Simulation summary

crystal & symmetry & case & theory & calculated band gap [eV] & lab value \\
\hline
CdSrO₂ & No. 152 & - & M06-SX & 3.03 & - \\
ordered Mg₀.₂₅Zn₀.₇₅S & No. 115 & - & QSGW & 4.52 & Mg0.25Zn0.75S (alloy, P63mc): band gap = 3.95 eV (film, 300 K, optical transmission) \\
Ga3BP3Sb & Amm2 & on the lattice of Al3BP3Sb & HSE06 & 1.52 & - \\
TiWIrAl3 & Amm2 & - & HSE06 & 0.00 & - \\
L12 Pd₃Fe & - & +4.5% biaxial strain parallel to (110) & WC & 0.00 & unstrained Pd3Fe (Pm-3m): band gap = 0 eV (a metal, no gap) \\
LaBiGa2O6 & R3 & - & GGA-PBEsol & 3.02 & - \\
AsNO & P-4 & on the lattice of PNO & HSE06 & 3.44 & - \\
cubic Na₃Sb & No. 225 & +0.5% uniaxial deformation along [001] & revM06 & 2.67 & unstrained Na3Sb (α, P63/mmc): band gap = 1.1 eV \\
CdCsAs & No. 129 & - & GGA-PBEsol & 0.17 & - \\
GaHf₂N & No. 194 & - & HISS & 0.00 & - \\
CuCdSi & No. 216 & - & HISS+SOC & 0.00 & - \\
ordered Si₀.₅Ge₀.₅ & No. 199 & at the lattice parameters of SiSn & WC & 0.00 & Si0.5Ge0.5 (alloy, amorphous): optical gap = 1.43 eV (film, hydrogenated a-Si,Ge:H, about 50 at.% Ge, magnetron sputtered, Tauc plot) \\